When La3YO6 [Ia-3] is calculated with DFT-r2SCAN, the formation energy is -3.72 eV/atom.
When Ho3TaO7 [C2221] is calculated with DFT-r2SCAN, the volume is 13.1 Å³/atom.
When LaRh3Pb2 [P6/mmm] is calculated with DFT-r2SCAN, the volume is 21.2 Å³/atom.
We ran a search for surface states (r2SCAN) on Ga(IO3)3 [P63] and found that its calculated reach of empty surface states into the gap is 0.00 eV, its calculated reach of filled surface states into the gap is 0.76 eV and its calculated part of the gap that surface states fill is 0.76 eV.
We ran DFT-HSE06 on Ti₂VO₅ [C2/c] and found that its calculated band gap is 0.93 eV.
We ran r2SCAN+rVV10 on β-HfNBr [R-3m] and found that its density is 8.23 g/cm³, its energy above competing phases is -155 meV/atom and its cohesive energy is 6.29 eV/atom.
When ErCu₂ScTe₄ [P2/m] is calculated with DFT-HSE06 (remark: 4f levels left out), the calculated band gap is 0.70 eV.
We ran r2SCAN+rVV10 on the (211) surface of Ga2BiP [I-42d] and found that its surface energy is 0.75 J/m2.
We ran DFT-r2SCAN on Fe₁₄AlGe [Cmmm] (element: Fe) and found that its range of the isomer shifts of ⁵⁷Fe's sites is 0.15 mm/s and its quadrupole splitting of ⁵⁷Fe is 1.03 mm/s.
When the (100) surface of Tl2PbZrS4 [C2/c] is calculated with DFT-r2SCAN, the surface energy is 0.18 J/m2.
We ran DFT-r2SCAN on a (10-17)-oriented surface of NaTaN₂ [R-3m] and found that its surface energy is 1.06 J/m2.
We ran r2SCAN+rVV10 on C4O2N10 [P212121] and found that its volume is 11.9 Å³/atom. Experiment gives it a volume of 12.29 Å³/atom (100 K, diffraction).
When ordered Cd₀.₅Zn₀.₅S [P-4m2] is calculated with r2SCAN+rVV10, the volume is 22.0 Å³/atom.
We ran HSE06+D3 on Bi(N3)3 [P-1] and found that its formation energy is 0.64 eV/atom.
When ZnMnO(AsO₄) [Pnma] is calculated with r2SCAN+U (on a learned potential's structures, which DFT didn't relax again where its forces were small, with any size correction from that potential's own relaxations), the migration barrier for interstitial H along the easiest path is 1.009 eV.
When Tl₂CdTe₂ [Ibam] is calculated with r2SCAN+rVV10, the density is 7.36 g/cm³, the energy above competing phases is 47 meV/atom and the cohesive energy is 2.57 eV/atom.